How well do first-principles methods describe Ag2F (P-3m1)?

### Formation energy
| source | value | notes |
|---|---|---|
| DFT (LDA) | -0.769 eV/atom | calculated |
| SevenNet-l3i5 (machine-learned potential) | -0.733 eV/atom | calculated |
| measured | -211 kJ/mol, or -0.729 eV/atom | formation enthalpy, 298.15 K |

### Lattice constant c
| source | value | notes |
|---|---|---|
| DFT (LDA) | 5.685 Å | calculated |
| measured | 5.695 Å | 300 K, neutron powder diffraction |
| measured | 5.73 Å | CdI2 type |
| measured | 5.71 Å | anti-CdI2 type |
| measured | 5.691 Å | anti-CdI2 type |

### Density
| source | value | notes |
|---|---|---|
| DFT (LDA) | 9.488 g/cm³ | calculated |
| measured | 8.6 g/cm³ | hexagonal |
| measured | 8.57 g/cm³ | - |
| measured | 8.75 g/cm³ | 293 K |
| measured | 8.64 g/cm³ | - |

### Lattice constant a
| source | value | notes |
|---|---|---|
| DFT (LDA) | 2.889 Å | calculated |
| measured | 2.99 Å | CdI2 type (C6) |
| measured | 2.977 Å | diffraction |
| measured | 2.996 Å | anti-CdI2 type |
| measured | 3.002 Å | trigonal (C6) |

### Volume
| source | value | notes |
|---|---|---|
| DFT (LDA) | 13.69 Å³/atom | calculated |
| PET-OMAD-S (machine-learned potential) | 14.34 Å³/atom | calculated |
| PET-MAD-S 1.6 (machine-learned potential) | 14.84 Å³/atom | calculated |
| PBE+D4 | 14.98 Å³/atom | calculated |
| r²SCAN+rVV10 | 14.54 Å³/atom | calculated |
| SevenNet-l3i5 (machine-learned potential) | 15.64 Å³/atom | calculated |
| measured | 14.56 Å³/atom | diffraction |

### Band gap
| source | value | notes |
|---|---|---|
| DFT (LDA) | 0.00 eV | calculated |
| PBE+SOC | 0.00 eV | calculated |
| PW91 | 0.00 eV | calculated |
| PBE+D4 | 0.00 eV | calculated |
| r²SCAN+rVV10 | 0.00 eV | calculated |
| MS2 | 0.00 eV | calculated |
| DFT (r2SCAN) | 0.00 eV | calculated |
| DFT-PBEsol | 0.00 eV | calculated |
| measured | 0 eV | hexagonal, a metal, no gap |